DFT results

vanadium aluminum carbide MAX phase / r²SCAN+D4 / bulk elastic modulus: 190 GPa; vs measured: bulk modulus 152 GPa (polycrystal, ultrasonic speeds of sound)
Nb$_{2}$CAs MAX phase in P6$_{3}$/mmc, hexagonal / optB88-vdW / bulk elastic modulus: 205 GPa; vs measured: bulk modulus 224 GPa (295 K, synchrotron X-ray diffraction in a diamond anvil cell to 41 GPa)
cubic lithium iodide (LiI) in Fm$\bar{3}$m, cubic / DFT (LDA) / bulk elastic modulus: 26 GPa; vs measured: bulk modulus 17 GPa (298 K)
chalcopyrite CuGaS2 in I-42d / BLYP, under hydrostatic pressure / bulk elastic modulus: 62 GPa; vs measured: bulk modulus 96 GPa (chalcopyrite)
gray arsenic in R$\bar{3}$m, rhombohedral / BEEF-vdW, Reuss's bound, as under hydrostatic pressure (remark: it relaxed far from the starting structure) / bulk elastic modulus: 6 GPa; vs measured: bulk modulus 59 GPa
chalcopyrite cadmium germanium arsenide / r²SCAN+rVV10 / bulk elastic modulus: 64 GPa; vs measured: bulk modulus 69.9 GPa (from the measured elastic constants of Hailing et al. 1982)
hexagonal close-packed terbium metal / revPBE / bulk elastic modulus: 37 GPa; vs measured: bulk modulus 39.9 GPa (α, hcp, isothermal)
EuIrGe3 in I4mm / r²SCAN+D4 / bulk elastic modulus: 105 GPa; vs measured: bulk modulus 100 GPa (powder, 295 K, synchrotron XRD to 38 GPa in neon)